DFT results

PBEsol gives ordered InTe0.5S0.5 [R-3m, #166] a calculated band gap of 0.00 eV. HSE03 predicts that CoLi2O4Rh [C2/m, #12] has a calculated band gap of 2.85 eV. WC predicts that NaLaZrTiO6 [P2/m] has a calculated band gap of 1.94 eV. HSE06+D3(BJ) predicts that antifluorite Li2O (+3.6% biaxial strain in the (110) plane, other dimensions held) has a calculated band gap of 6.41 eV. When unstrained Li2O (Fm-3m) is measured, the band gap is 8.0 eV. GW (G0W0@PBE) predicts that ordered Hf0.5Zr0.5O2 [P2_1, #4] has a calculated band gap of 5.29 eV. r2SCAN predicts that HfSSe [R3m] has a calculated band gap of 0.54 eV. HSE06+D3(BJ) gives LaO4Ta [C2/c, #15] (on the lattice of YTaO4) a calculated band gap of 5.69 eV. PBE+D3(BJ) gives PtS5SeSn2 [Cm, #8] (+1% biaxial strain in the (100) plane) a calculated band gap of 0.88 eV. WC predicts that C2Hf2N3Ti3 [Imm2, #44] has a calculated band gap of 0.00 eV. PBEsol gives HfIrPZr [Pm, #6] a calculated band gap of 0.00 eV. r2SCAN gives HfTiN2 [P-6m2] (+2.25% shear strain between [11-20] and [1-100]) a calculated band gap of 0.00 eV. GW (G0W0@PBE) gives Mo2S2SeTe [P3m1, #156] (-1% uniaxial strain along [0001]) (remark: doubtful) a calculated band gap of 0.65 eV. GW (G0W0@PBE) gives Hf2As2S [P-3m1] a calculated band gap of 0.55 eV. PBEsol predicts that NbO6Sr2Ti [P4/mmm, #123] (+2.4% biaxial strain in the (110) plane, other dimensions held) has a calculated band gap of 0.00 eV. HSE06 predicts that Ca2O6SiTi [P4/mmm, #123] (+1% uniaxial strain along [110]) has a calculated band gap of 3.26 eV. PBE predicts that Pd2Rh [C2/m, #12] (-0.75% uniaxial strain along [100]) has a calculated band gap of 0.00 eV.